ordered MoSe1.75S0.25, 2D form, biaxially strained in plane by +1% / GGA-PBE (remark: doubtful) / ionisation energy: 5.27 eV
cubic BaSnO3 (Pm-3m) / GGA-PBEsol / V/N: 14.0 A^3/atom; vs expt.: volume 13.87 Å³/atom (diffraction)
zirconium beryllium silicide ZrBeSi (P63/mmc), (10-10)-plane biaxial strain: +1.5%, cell clamped out of plane / r²SCAN / mean distance to the closest neighbouring atom: 2.383 angstrom / minimum first-shell coordination distance d_min of Zr: 2.823 angstrom / maximum first-shell bond length around zirconium: 2.853 angstrom
HfSiO4 (C2) / GGA-PBE / ΔE_f: -2.96 eV per atom; vs expt.: HfSiO4 (I41/amd): formation enthalpy -2050 kJ/mol, or -3.542 eV/atom (powder, 298 K, drop solution calorimetry)
TaWCN (Pmm2) / GGA-PBE / calculated E_g: 0.00 eV
zinc-blende GaN (F-43m), +1.6% biaxial strain in the (001) plane / GW (G₀W₀@PBE) / calculated min. direct gap: 2.696 eV; vs expt.: unstrained GaN (zincblende, F-43m): band gap 3.3 eV (low temperature)
yttrium scandium indium nitride Y2Sc3InN6 (Cm), (001)-plane biaxial strain: -3.6%, cell clamped out of plane / GGA-PBE / mean distance to the closest neighbouring atom: 2.229 angstrom / minimum first-shell coordination distance d_min of Sc: 2.205 angstrom / maximum first-shell bond length around scandium: 2.276 angstrom
HfPbSi3O9 (P-6c2) / HSE06@PBE / calculated min. direct gap: 5.229 eV